When a nanosheet of Hf2TiS3Se3 [Cm] (N = 2 layers) is calculated with HSEsol, the VBM depth below vacuum is 6.14 eV.

When the (001) surface of SiGe [Pmma] (11.2 Å film, hydrogen-capped) is calculated with DFT (PBE), the VBM depth below vacuum is 4.82 eV.

We ran RPBE on the (110) surface of AlN [F-43m] (10.9 Å film) and found that its VBM depth below vacuum is 5.53 eV. In the lab, AlN (P63mc) shows an ionisation energy of 9.5 eV (air-exposed epitaxial film, unchanged after sputter and anneal, synchrotron ARUPS).

We ran HSE03 on the (100) surface plane of Ag4TiS4 [I-42m] (slab thickness = 11.8 Å) and found that its VBM depth below vacuum is 6.07 eV.

We ran PBE0@PBE on the (11-20) surface plane of MgCdZnTe3 [P3m1] (slab thickness = 4.5 Å) and found that its VBM depth below vacuum is 6.50 eV.

When the (11-20) surface plane of rhombohedral elemental bismuth [R-3m] (slab thickness = 6.9 Å) is calculated with DFT (PBE), the VBM depth below vacuum is 4.44 eV.

When the (11-20) surface plane of rhombohedral germanium(II) selenide (slab thickness = 11.7 Å) is calculated with HSE06@PBE, the VBM depth below vacuum is 5.06 eV. Experiment gives GeSe (orthorhombic (GeS-type, Pnma)) an ionisation energy of 5.47 eV (photoemission).

When the (100) surface plane of Ga3PAs2 [Pmn2_1] (slab thickness = 4.0 Å) is calculated with WC, the VBM depth below vacuum is 5.37 eV.

We ran PBE+D3(BJ) on the (100) surface of GaAl2AsSb2 [Imm2] (8.5 Å film) and found that its VBM depth below vacuum is 4.92 eV.

We ran HSEsol on neutral V_P in a sheet of iron thiophosphate (30-site supercell) and found that its VBM depth below vacuum is 5.46 eV.

When a nanosheet of SnGeS4 [P2/m] (N = 2 layers) is calculated with DFT-LDA, the VBM depth below vacuum is 6.62 eV.

We ran DFT (PBE) on the (11-20) surface plane of MgCd4Se5 [R3m] (slab thickness = 8.7 Å) and found that its VBM depth below vacuum is 5.82 eV.

We ran BLYP+D3(BJ) on a nanosheet of InGaSe2 [R3m] (1L nanosheet) (remark: doubtful) and found that its VBM depth below vacuum is 5.74 eV.

We ran DFT (PBE) on the (110) surface plane of TiSnS4 [Imma] (slab thickness = 5.1 Å) and found that its VBM depth below vacuum is 6.05 eV.

When a nanosheet of GST-124 is calculated with r²SCAN+rVV10 (remark: doubtful), the VBM depth below vacuum is 4.66 eV.

When the (11-20) surface plane of InAlPSb [P3m1] (slab thickness = 8.5 Å) is calculated with WC, the VBM depth below vacuum is 4.93 eV.

We ran DFT (PBE) on the (0001) surface plane of diindium trioxide [P3_121] (slab thickness = 9.8 Å) and found that its VBM depth below vacuum is 6.86 eV. As measured, In2O3 (Ia-3) has an ionisation energy of 8.15 eV.

We ran PBE+D3 on a sheet of BiSbS3 [C2/m] (2 layers) and found that its VBM depth below vacuum is 5.62 eV.

When the (001) surface plane of lutetium orthotantalate [P2/c] (slab thickness = 5.2 Å) is calculated with DFT (PBE), the VBM depth below vacuum is 6.76 eV.

We ran DFT (PBEsol) on the (010) surface plane of Cd3SeTe2 [Imm2] (slab thickness = 6.7 Å) and found that its VBM depth below vacuum is 5.40 eV.

We ran HSE06@PBE on the (010) surface plane of Ge2STe [Cm] (slab thickness = 4.0 Å) and found that its VBM depth below vacuum is 5.38 eV.

When the (0001) surface plane of GaAlO3 [R-3] (slab thickness = 17.9 Å) is calculated with DFT (PBE), the VBM depth below vacuum is 6.54 eV.

When the (001) surface of beta-TaNO [P21/c] (7.7 Å film) is calculated with DFT (PBE), the VBM depth below vacuum is 6.87 eV.

We ran DFT-LDA on the (001) surface plane of lithium hexafluorotitanate [P4_2/mnm] (slab thickness = 13.4 Å) and found that its VBM depth below vacuum is 8.27 eV.

When the (110) surface plane of beta-carborundum (H-terminated 20.0 Å slab) is calculated with DFT (PBEsol), the VBM depth below vacuum is 5.05 eV.

We ran rSCAN on the (100) surface plane of BaLiTeF [P4/nmm] (slab thickness = 8.9 Å) and found that its VBM depth below vacuum is 4.10 eV.

When the (001) surface of SnGeO4 [P21/c] (4.9 Å film) is calculated with HSE06 hybrid DFT, the VBM depth below vacuum is 8.51 eV.

When the (11-20) surface plane of magnesium germanium nitride [P3m1] (slab thickness = 11.2 Å) is calculated with DFT (PBEsol), the VBM depth below vacuum is 4.78 eV.

We ran optB88-vdW on a nanosheet of LiNH2O3 [P2_1/c] (N = 2 layers) and found that its VBM depth below vacuum is 5.91 eV.

We ran DFT (PBE) on the (11-20) surface of MgZnO2 [P3m1] (6.6 Å film) and found that its VBM depth below vacuum is 5.81 eV.

We ran DFT (PBE) on the (11-20) surface plane of HgZnSe2 [P3m1] (slab thickness = 8.3 Å) and found that its VBM depth below vacuum is 5.61 eV.

When a nanosheet of BiSbSTe2 [R3m] (1L nanosheet) is calculated with DFT-LDA (remark: doubtful), the VBM depth below vacuum is 5.21 eV.